DFT results

Q: What does HSE06+D3 give for YAuGe in P63mc?
A: The volume is 19.8 Å³/atom.
In experiments on it, the volume is 20.52 Å³/atom (diffraction).

Q: What does AM05 give for Li2SO4·H2O in P21?
A: The volume is 10.7 Å³/atom.
In the lab, it shows a volume of 10.33 Å³/atom (diffraction).

Task: estimate the OFR2 result for CeRu2Si2 in I4/mmm.
Answer: volume 16.7 Å³/atom
Measurements on it find a volume of 17.15 Å³/atom (diffraction).

Q: What does LDA give for monoclinic Cu2GeS3?
A: The volume is 17.4 Å³/atom.

Q: What does B3LYP give for Tl2Te in C2/c (remark: it relaxed far from the starting structure)?
A: The volume is 40.8 Å³/atom.
When Tl2Te (C2/c) is measured, the volume is 32.68 Å³/atom (293 K, diffraction).

Q: What does LDA give for CeRhIn5 in P4/mmm?
A: The volume is 22.1 Å³/atom.

Q: What does HSE06 give for Rh2TiSn in I4/mmm?
A: The volume is 15.3 Å³/atom.

Task: estimate the optB86b-vdW result for α-Li2IrO3.
Answer: volume 9.1 Å³/atom

Task: estimate the vdW-DF2 result for o-LiBH4.
Answer: volume 8.7 Å³/atom

Q: What does revTPSS give for spinel ZnCr2S4 in Fd-3m?
A: The volume is 17.7 Å³/atom.
Measurements on it find a volume of 17.78 Å³/atom (diffraction).

Task: estimate the rev-vdW-DF2 result for GdAg2 in I4/mmm.
Answer: volume 21.7 Å³/atom
In experiments on it, the volume is 21.84 Å³/atom (diffraction).

Q: What does B3LYP give for ScAg2 in I4/mmm?
A: The volume is 19.6 Å³/atom.

Q: What does revPBE+D3 give for tetragonal SnO?
A: The volume is 17.2 Å³/atom.
As measured, it has a volume of 18.13 Å³/atom (296 K, diffraction).

Q: What does r2SCAN give for L12 Pd3Sn?
A: The volume is 16.0 Å³/atom.
Measurements on it find a volume of 15.61 Å³/atom (diffraction).

Task: estimate the PBE+D3 result for PbB4O7 in Pmn21.
Answer: volume 8.7 Å³/atom
Experiment gives it a volume of 8.58 Å³/atom (293 K, diffraction).

Task: estimate the r²SCANh result for CsTmCdTe3 in Cmcm.
Answer: volume 37.6 Å³/atom
As measured, it has a volume of 36.54 Å³/atom (293 K, diffraction).

Task: estimate the r2SCAN result for KB6 in Pm-3m.
Answer: volume 10.7 Å³/atom

Task: estimate the rev-vdW-DF2 result for K2Mg(CO3)2 in R-3m.
Answer: volume 12.1 Å³/atom

Q: What does revPBE give for Tl2Hg3Se4 in C2/c (remark: it relaxed far from the starting structure)?
A: The volume is 43.8 Å³/atom.
Experimentally, Tl2Hg3Se4 (C2/c) has a volume of 27.26 Å³/atom (293 K, diffraction).

Q: What does revPBE give for CoS2 in Pa-3?
A: The volume is 14.2 Å³/atom.
In the lab, it shows a volume of 14.16 Å³/atom (295 K, diffraction).

Q: What does BLYP give for pyrite-type PtSb2 in Pa-3?
A: The volume is 25.1 Å³/atom.
When PtSb2 (Pa-3) is measured, the volume is 22.28 Å³/atom (diffraction).

Task: estimate the PBE0 result for ErCl3 in C2/m.
Answer: volume 35.4 Å³/atom

Q: What does PBEsol give for CsLu7S11 in Cmce?
A: The volume is 24.4 Å³/atom.
Experiment gives it a volume of 25.13 Å³/atom (293 K, diffraction).

Task: estimate the r²SCAN+D4 result for cubic perovskite BaIrO3.
Answer: volume 13.0 Å³/atom
Measurements on it find a volume of 13.79 Å³/atom (diffraction).

Q: What does HSEsol give for fluorite-type AuIn2?
A: The volume is 22.9 Å³/atom.
Experiment gives it a volume of 22.91 Å³/atom (diffraction).

Task: estimate the B3LYP result for Rh2FeSn in I4/mmm.
Answer: volume 15.6 Å³/atom

Q: What does r²SCANh give for Ni3(BO3)2 kotoite?
A: The volume is 9.0 Å³/atom.
When it is measured, the volume is 9.07 Å³/atom (diffraction).

Task: estimate the HSEsol result for sulvanite Cu3NbSe4 in P-43m.
Answer: volume 22.4 Å³/atom

Q: What does LDA give for UAs2 in P4/nmm?
A: The volume is 19.8 Å³/atom.
Measurements on it find a volume of 21.15 Å³/atom (diffraction).

Task: estimate the vdW-DF-cx result for wüstite (FeO).
Answer: volume 9.4 Å³/atom
Experiment gives FeO (Fm-3m) a volume of 10.12 Å³/atom (298 K, diffraction).

Q: What does LDA give for RbTi2(PO4)3 in R-3c?
A: The volume is 12.9 Å³/atom.
When it is measured, the volume is 12.97 Å³/atom (295 K, diffraction).

Q: What does r²SCAN, at 300 K with vibrations give for V2AlC MAX phase?
A: The volume is 11.9 Å³/atom.